According to DFT (PBEsol), the (110) surface of zinc-blende ZnS (F-43m) (5.7 Å film) has an ionization potential of 5.99 eV. Experimentally, the (110) surface of ZnS (F-43m) has an ionisation energy of 7.5 eV ((110) face, photoemission).

At the HSEsol level, the (100) surface of TiO2-II (Pbcn) (6.8 Å film) shows an ionization potential of 8.94 eV. In the lab, TiO2 (anatase, I41/amd) shows an ionisation energy of 7.3 eV (valence band maximum relative to vacuum).

According to DFT (PBEsol), the (001) surface of rock-salt SnTe (Fm-3m) (6.3 Å film) has an ionization potential of 3.88 eV.

At the HSE06 hybrid DFT level, the (010) surface of SnGeN2 (Ima2) (7.8 Å film) shows an ionization potential of 5.07 eV.